Computed values

Within DFT (LDA), the (001) alpha-YC2 surface (12.3 Å film) is found to have a computed band gap of 0.0 eV. Measurements on bulk YC2 (I4/mmm) find a band gap of 0 eV (a metal, no gap).

Within HSE12+SOC, Sc3GeN (P4/mbm) is found to have a computed band gap of 0.0 eV.

Within DFT-HSE06, the (100) Pd6CuAl2 surface (#69) (8.0 Å film) is found to have a computed band gap of 0.0 eV.

the (001) La2PtPd2 surface (#71) (12.1 Å film) was studied in DFT-HSE06, where its computed band gap equals 0.0 eV.